Calculated properties

HSE06+D3(BJ) run on W₃Mo₂S₇Se₃ (Cm) finished: calculated minimum vertical band gap = 1.980 eV, m_h* (harmonic average over directions) = 0.670 m0
HSEsol run on CdInSbS(112̄0) slab (R3m), 4.4 Å film finished: calculated minimum vertical band gap = 2.592 eV
DFT (LDA) run on La2Se3 (P21/m) finished: calculated minimum vertical band gap = 0.693 eV; vs observed: La2Se3 (I-43d): band gap 2.3 eV
HSE12s run on gallium telluride (Ga₂Te₅) (Cmc2₁), atomically thin sheet, 1 layer finished: calculated minimum vertical band gap = 1.617 eV; vs observed: Ga2Te5 (I4/m): smallest direct gap 1.36 eV (film, optical absorption corrected for scattering)
HSE12 run on Cs₂In₂As₂S, thin film exposing the (110) face, about 12 Å thick (on the ordered crystal's own axes), with K for the outermost Cs finished: calculated minimum vertical band gap = 2.029 eV
HSEsol run on lanthanum thallium iodide (LaTlI) (P3̄m1) finished: calculated minimum vertical band gap = 1.187 eV, m_h* (harmonic average over directions) = 0.363 m0
DFT-HSE06 run on rhenium gallium silicide (ReGaSi) (P4/nmm) finished: calculated minimum vertical band gap = 1.305 eV
DFT (LDA) run on CaZnOS(112̄0) slab (P6₃mc), 7.5 Å film finished: calculated minimum vertical band gap = 2.715 eV; vs observed: bulk CaZnOS (hexagonal, P63mc): band gap 3.7 eV
r²SCAN+D3(BJ) run on CdZn4SeTe4 (Imm2), (100) surface, 8.6 Å film finished: calculated minimum vertical band gap = 2.196 eV
DFT-r2SCAN run on cadmium selenide (CdSe) (P4₂/mnm), (110) facet, 7.9 Å film finished: calculated minimum vertical band gap = 1.970 eV; vs observed: bulk CdSe (hexagonal, P63mc): band gap 1.7 eV
sX-LDA run on Al2SbBi (I-42d), (110) surface, 4.4 Å film finished: calculated minimum vertical band gap = 1.690 eV
DFT-HSE06 run on CuHg₂BS₄ (I4̄) finished: calculated minimum vertical band gap = 1.251 eV